Calculated properties

TaGaAl2 [I4/mmm] by PBEsol -> near-Fermi-level density of states (DOS, window half-width ≈ 0.2 eV) 0.146 states/eV per atom, Hill shear modulus 105.4 GPa, Hill-averaged Young's modulus 253.6 GPa, elastic modulus C$_{11}$ 259.9 GPa, elastic modulus C$_{12}$ 119.3 GPa, elastic modulus C$_{13}$ 57.11 GPa
HfAu$_{2}$ [P6/mmm, No. 191], at the lattice parameters of HfCu$_{2}$ by r²SCAN -> near-Fermi-level density of states (DOS, window half-width ≈ 0.2 eV) 0.440 states/eV per atom, avg. Fermi velocity v$_{F}$ 6.186 10⁵ m/s
Co$_{5}$As [Cmmm, No. 65] by PBEsol+SOC -> near-Fermi-level density of states (DOS, window half-width ≈ 0.2 eV) 1.028 states/eV per atom, highest spin moment of any atom 1.401 μ_B, magnitude of the largest atomic orbital magnetic moment 0.053 μ_B
Hf$_{3}$Pt$_{2}$Au [P4/mmm, No. 123] by r²SCAN -> near-Fermi-level density of states (DOS, window half-width ≈ 0.2 eV) 0.781 states/eV per atom
MgSn4Se5 [R-3m], +1% biaxial strain in the (0001) plane, other dimensions held by PBEsol -> near-Fermi-level density of states (DOS, window half-width ≈ 0.2 eV) 0.027 states/eV per atom, E$_{strain}$ 1.902 meV/atom, mean in-plane stress σ$_{∥}$ (positive = tensile) 1.209 GPa
Sc$_{6}$Sn$_{2}$C [Fm$\bar{3}$m, No. 225], at the lattice parameters of Sc$_{6}$Sn$_{2}$O by PBEsol -> near-Fermi-level density of states (DOS, window half-width ≈ 0.2 eV) 0.978 states/eV per atom
CaY$_{2}$Cu [P4/mmm, No. 123] by HSE06 -> near-Fermi-level density of states (DOS, window half-width ≈ 0.2 eV) 0.632 states/eV per atom, avg. Fermi velocity v$_{F}$ 3.527 10⁵ m/s
Ta2S5 [Cmmm] by optB86b-vdW -> near-Fermi-level density of states (DOS, window half-width ≈ 0.2 eV) 0.534 states/eV per atom
rock-salt ScSe [Fm-3m], -1% biaxial strain in the (001) plane by LAK -> near-Fermi-level density of states (DOS, window half-width ≈ 0.2 eV) 0.613 states/eV per atom, avg. Fermi velocity v$_{F}$ 6.556 10⁵ m/s, E$_{strain}$ 3.773 meV/atom, mean in-plane stress σ$_{∥}$ (positive = tensile) -2.364 GPa
rock-salt GaTe [Fm-3m] by r2SCAN+SOC -> near-Fermi-level density of states (DOS, window half-width ≈ 0.2 eV) 0.407 states/eV per atom, avg. Fermi velocity v$_{F}$ 11.08 10⁵ m/s
LaCuAgGe$_{2}$ [I$\bar{4}$m2, No. 119] by WC -> near-Fermi-level density of states (DOS, window half-width ≈ 0.2 eV) 0.267 states/eV per atom
Heusler ZrRu$_{2}$Sn, +1% equibiaxial strain in (001) by MS-PBEl -> near-Fermi-level density of states (DOS, window half-width ≈ 0.2 eV) 0.057 states/eV per atom, E$_{strain}$ 3.771 meV/atom, mean in-plane stress σ$_{∥}$ (positive = tensile) 3.853 GPa
BaNi$_{2}$Cu$_{3}$ [P6/mmm, No. 191] by SG4 -> near-Fermi-level density of states (DOS, window half-width ≈ 0.2 eV) 0.478 states/eV per atom
LaC$_{8}$ [P6/mmm, No. 191] by PBEsol -> near-Fermi-level density of states (DOS, window half-width ≈ 0.2 eV) 0.185 states/eV per atom, Hill shear modulus 104.2 GPa, Hill-averaged Young's modulus 263.1 GPa, elastic modulus C$_{11}$ 707.9 GPa, elastic modulus C$_{12}$ 115.1 GPa, elastic modulus C$_{13}$ 29.53 GPa
LaTaC$_{2}$ [R$\bar{3}$m, No. 166] by r2SCAN+SOC -> near-Fermi-level density of states (DOS, window half-width ≈ 0.2 eV) 0.239 states/eV per atom, avg. Fermi velocity v$_{F}$ 4.358 10⁵ m/s
ω-titanium, ε_[0001] = -0.75%, uniaxial by r²SCAN -> near-Fermi-level density of states (DOS, window half-width ≈ 0.2 eV) 0.834 states/eV per atom, avg. Fermi velocity v$_{F}$ 2.188 10⁵ m/s, E$_{strain}$ 0.718 meV/atom, uniaxial stress (+ tensile, − compressive) -1.930 GPa
AgBaOH [P4/nmm, No. 129] by HSE06 -> near-Fermi-level density of states (DOS, window half-width ≈ 0.2 eV) 0.046 states/eV per atom
NbSnS$_{2}$Se$_{2}$ [P$\bar{6}$m2, No. 187], at a pressure of 1.5 GPa by TPSS -> near-Fermi-level density of states (DOS, window half-width ≈ 0.2 eV) 0.562 states/eV per atom
Ru5Ge [P-3m1] by revTPSS -> near-Fermi-level density of states (DOS, window half-width ≈ 0.2 eV) 1.169 states/eV per atom
platinum digermanide (PtGe$_{2}$) [Pnnm, No. 58] by LDA -> near-Fermi-level density of states (DOS, window half-width ≈ 0.2 eV) 0.381 states/eV per atom
Ir$_{3}$Li [P4/mmm, No. 123] by r²SCAN (remark: doubtful) -> near-Fermi-level density of states (DOS, window half-width ≈ 0.2 eV) 0.651 states/eV per atom
Fe2P-type Pd$_{2}$Ge, -3% equibiaxial strain in (0001) by rev-vdW-DF2 -> near-Fermi-level density of states (DOS, window half-width ≈ 0.2 eV) 0.229 states/eV per atom, E$_{strain}$ 9.906 meV/atom, mean in-plane stress σ$_{∥}$ (positive = tensile) -3.678 GPa
In$_{3}$AlSbN$_{3}$ [Pmm2, No. 25] by TASK (remark: doubtful) -> near-Fermi-level density of states (DOS, window half-width ≈ 0.2 eV) 0.102 states/eV per atom
RuCu [P4/mmm, No. 123] by LDA -> near-Fermi-level density of states (DOS, window half-width ≈ 0.2 eV) 1.277 states/eV per atom, avg. Fermi velocity v$_{F}$ 4.020 10⁵ m/s
WC-type NbN [P-6m2], at 7.5 GPa by PBEsol -> near-Fermi-level density of states (DOS, window half-width ≈ 0.2 eV) 0.124 states/eV per atom, Hill shear modulus 241.2 GPa, Hill-averaged Young's modulus 594.7 GPa, elastic modulus C$_{11}$ 648.0 GPa, elastic modulus C$_{12}$ 247.7 GPa, elastic modulus C$_{13}$ 172.7 GPa; vs lab value: NbN (hexagonal epsilon-NbN, P63/mmc) at ambient pressure: shear modulus = 200.5 GPa (ceramic, 300 K, ultrasonic interferometry); NbN (hexagonal) at ambient pressure: Young's modulus = 480 GPa
BaPtAu$_{4}$ [Cmmm, No. 65], at a pressure of 2 GPa by HSE06 -> near-Fermi-level density of states (DOS, window half-width ≈ 0.2 eV) 0.256 states/eV per atom
Ru$_{2}$Cu$_{3}$ [I4/mmm, No. 139] by LDA -> near-Fermi-level density of states (DOS, window half-width ≈ 0.2 eV) 1.084 states/eV per atom
YMn2Zn [R3m] by optB86b-vdW -> near-Fermi-level density of states (DOS, window half-width ≈ 0.2 eV) 0.803 states/eV per atom, avg. Fermi velocity v$_{F}$ 2.479 10⁵ m/s, highest spin moment of any atom 0.005 μ_B
Sc$_{3}$ZnAl$_{3}$Si$_{2}$ [P$\bar{6}$2m, No. 189] by HSE06 -> near-Fermi-level density of states (DOS, window half-width ≈ 0.2 eV) 0.372 states/eV per atom
YCo2Ge2 [I4/mmm], +3% biaxial strain in the (001) plane by WC -> near-Fermi-level density of states (DOS, window half-width ≈ 0.2 eV) 0.933 states/eV per atom
La$_{3}$Mg$_{2}$Ga [P$\bar{3}$m1, No. 164], at the lattice parameters of La$_{3}$In$_{2}$Ga by r²SCAN -> near-Fermi-level density of states (DOS, window half-width ≈ 0.2 eV) 0.980 states/eV per atom
MgScZn4 [Pmmm] by SOGGA11 -> near-Fermi-level density of states (DOS, window half-width ≈ 0.2 eV) 0.458 states/eV per atom